{"formula": "GeSi7", "sg": "Pmn21", "case": "neutral Si-on-Ge antisite, 32-atom cell", "xc": "DFT-HSE06", "calculated largest energy gap near the Fermi level [eV]": 1.144, "calculated energy gap between occupied and unoccupied states [eV]": 1.144}
{"formula": "Pb₃SSeTe", "sg": "Imm2", "xc": "DFT-HSE06", "calculated largest energy gap near the Fermi level [eV]": 0.740, "calculated energy gap between occupied and unoccupied states [eV]": 0.740}
{"formula": "HfSnO₄", "sg": "P-42₁m", "xc": "MS-PBEl", "calculated largest energy gap near the Fermi level [eV]": 2.924, "calculated energy gap between occupied and unoccupied states [eV]": 2.924}
{"formula": "zinc-blende InP", "sg": "F-43m", "case": "B substituting for In, 1 in 16", "xc": "DFT-HSE06", "calculated largest energy gap near the Fermi level [eV]": 1.404, "calculated energy gap between occupied and unoccupied states [eV]": 1.404, "measured": "undoped InP (cubic (-43m), F-43m): band gap = 1.35 eV"}
{"formula": "InAl₅Sb₆", "sg": "P3m1", "xc": "r2SCAN+rVV10", "calculated largest energy gap near the Fermi level [eV]": 1.150, "calculated energy gap between occupied and unoccupied states [eV]": 1.150}
{"formula": "trigonal K₂SiH₆", "xc": "HSEsol", "calculated largest energy gap near the Fermi level [eV]": 2.564, "calculated energy gap between occupied and unoccupied states [eV]": 2.564}
{"formula": "Ga₅PAs₂Sb₂", "sg": "I-4m2", "xc": "GW (G0W0 from r2SCAN)", "calculated largest energy gap near the Fermi level [eV]": 0.938, "calculated energy gap between occupied and unoccupied states [eV]": 0.938}
{"formula": "BeO", "sg": "P6₃/m", "case": "neutral V_{O} center, periodic cell with 36 atoms", "xc": "revPBE0", "calculated largest energy gap near the Fermi level [eV]": 5.948, "calculated energy gap between occupied and unoccupied states [eV]": 5.948, "measured": "undoped BeO (wurtzite, P63mc): band gap = 10.6 eV"}